First-principles data

Li3MnFe4O8 (P1, No. 1) / DFT (r2SCAN) / calculated VBM–CBM gap 0.00 eV
Rb3BiF6 (R-3, No. 148) / DFT (r2SCAN) / calculated VBM–CBM gap 5.30 eV
AcGeO2N (P2_1, No. 4) / hybrid DFT (HSE06) / calculated VBM–CBM gap 4.26 eV
NaLaI4 (P2/m) / HSE06+D3 / calculated VBM–CBM gap 3.17 eV
Li2ZnSiO4 (Pmn2_1, No. 31) / an optimally tuned hybrid with spin-orbit coupling / calculated VBM–CBM gap 7.61 eV
Na3La2Sb3 (R-3m, No. 166) / hybrid DFT (HSE06) / calculated VBM–CBM gap 0.41 eV
Mg2PtO4 (Cmmm, No. 65) / DD-r²SCANH with spin-orbit coupling / calculated VBM–CBM gap 4.66 eV
rock-salt LaSb / HSE06 with spin-orbit coupling / calculated VBM–CBM gap 0.00 eV; vs experiment: band gap 0 eV (NaCl type, a metal, no gap)
RbHBrF (Ima2, No. 46) / hybrid DFT (HSE06) / calculated VBM–CBM gap 5.54 eV
Cu2Mg2Se2S (R-3m, No. 166) / HSEsol / calculated VBM–CBM gap 1.99 eV
TaReTe4 (Pmma, No. 51) / DFT (PBE) / calculated VBM–CBM gap 0.53 eV
VIBr (Pnma) / hybrid DFT (HSE06) / calculated VBM–CBM gap 3.33 eV
Ba4NI4F (I222, No. 23) / hybrid DFT (HSE06) / calculated VBM–CBM gap 2.52 eV
Ba(BF4)2 (C2/m, No. 12) / hybrid DFT (HSE06) / calculated VBM–CBM gap 10.63 eV
CsSn2Br5 (I4/mcm) / HSEsol / calculated VBM–CBM gap 3.01 eV; vs experiment: band gap 3.3 eV (powder, diffuse reflectance)
Ca2CoMnO5 (Pnma, No. 62) / r²SCAN+U / calculated VBM–CBM gap 0.00 eV
Na2SiB3 (R-3m, No. 166) / hybrid DFT (HSE06) / calculated VBM–CBM gap 1.57 eV
BaCa2F6 (Immm, No. 71) / hybrid DFT (HSE06) / calculated VBM–CBM gap 8.87 eV
La4IrPt3 (Pmm2) / DFT (r2SCAN) / calculated VBM–CBM gap 0.00 eV
YNiPb2 (Cmcm, No. 63) / DFT (r2SCAN) / calculated VBM–CBM gap 0.00 eV
LiBO2 (C2/c, No. 15) / hybrid DFT (HSE06) / calculated VBM–CBM gap 8.02 eV; vs experiment: LiBO2 (P21/c): optical gap 7.56 eV (vacuum-UV transmission cutoff)
Mn4W3O13 (P-43m) / DFT (PBE) / calculated VBM–CBM gap 2.11 eV
CaRhF7 (P-1) / DFT (r2SCAN) / calculated VBM–CBM gap 0.31 eV
NbCoBe4 (P6/mmm, No. 191) / DFT (r2SCAN) / calculated VBM–CBM gap 0.00 eV